Computed values

- VFeB3 [No. 63]: DFT-PBE computed band gap Eg 0.0 eV
- SrLuCuSe3 [No. 63]: r2SCAN, on the structure from r2SCAN electronic contribution to the dielectric constant (r2SCAN) 6.75
- BaFe3InO7 [No. 149]: DFT-r2SCAN V/N 14 Å^3/atom
- B3O4NH2 [No. 5]: DFT-HSE06 net magnetic moment μ 0.0 μB per atom
- Rh5Be4Ge [No. 12]: DFT-r2SCAN net magnetic moment μ 0.0 μB per atom
- layered perovskite Rb2MgF4: DFT-r2SCAN G 23 GPa, modulus of elasticity 59 GPa
- CaHgPb [No. 194]: DFT-r2SCAN E_form -0.4 eV atom⁻¹
- Cs3PbBr5 [No. 15]: DFT-HSE06 computed band gap Eg 4.3 eV
- Ca2Hf3Sb2O13 [P-1], no spin: DFT-r2SCAN E_form -2.9 eV atom⁻¹
- Tl2Ag2TeS [No. 11]: r2SCAN+rVV10 E_form -0.3 eV atom⁻¹
- BaAl2O(BO3)2 [No. 155]: DFT-HSE06 E_form -3.0 eV atom⁻¹
- KTlO2 [No. 166]: DFT-r2SCAN density ρ 7.24 g/cc
- Li2ZnIn2S5 [No. 2]: r2SCAN+rVV10 computed band gap Eg 1.2 eV
- Co4I3Br9 [P1]: r2SCAN+rVV10 V/N 30 Å^3/atom
- BaNb2O6 [No. 14]: DFT-PBE net magnetic moment μ 0.0 μB per atom
- TlCaBr3 [Pnma]: HSE06 with spin-orbit coupling HSE06 lowest direct band gap minus fundamental band gap, both including spin–orbit coupling 0.02 eV
- Li2Au2I5Br3 [No. 1], spin polarization neglected: r2SCAN+rVV10 E_form -0.6 eV atom⁻¹
- Ca2BrCl3 [No. 102]: r2SCAN+rVV10 V/N 26 Å^3/atom
- Na2RuTaO6 [No. 148]: DFT-r2SCAN net magnetic moment μ 0.0 μB per atom
- CaTh2I6 [P-3m1]: r2SCAN+rVV10 V/N 38 Å^3/atom
- LiRh2Pb [No. 225]: DFT-r2SCAN E_form -0.3 eV atom⁻¹
- RbLu2OF5 [No. 156]: DFT-r2SCAN net magnetic moment μ 0.0 μB per atom
- BPO4 [P2/c]: DFT-r2SCAN V/N 10 Å^3/atom [experimental value: BPO4 (P3121): volume = 9.48 Å³/atom (diffraction)]
- YFe3 [R-3m]: DFT-r2SCAN density ρ 6.74 g/cc, energy relative to competing phases 28 meV per atom, cohesive energy (E_coh) 4.52 eV atom⁻¹, total density of states (TDOS) at EF 0.58 per eV per atom
- fergusonite TbNbO4: DFT-r2SCAN (remark: 4f moments left out) net magnetic moment μ 0.0 μB per atom
- TmB3O6 [No. 146]: DFT-PBE (remark: 4f moments left out) net magnetic moment μ 0.0 μB per atom
- NaGd2ScS5 [Cmcm]: DFT-PBE E_form -1.9 eV atom⁻¹
- K2AlF5 [P4/mmm]: DFT-HSE06 computed Eg^dir 8.70 eV
- TlMoF8 [No. 119]: r2SCAN+U E_form -2.3 eV atom⁻¹
- CuMn2O4 [Imma]: DFT-r2SCAN largest atomic magnetic moment 3.28 μB, saturation magnetization 0.00 T, energetic preference for ferromagnetism over the lowest-lying alternative ordering -12.2 meV per magnetic atom
- 1T-RhTe2 [No. 164]: optB86b-vdW E_form -0.4 eV atom⁻¹
- Ni3SnB [No. 221]: DFT-r2SCAN V/N 12 Å^3/atom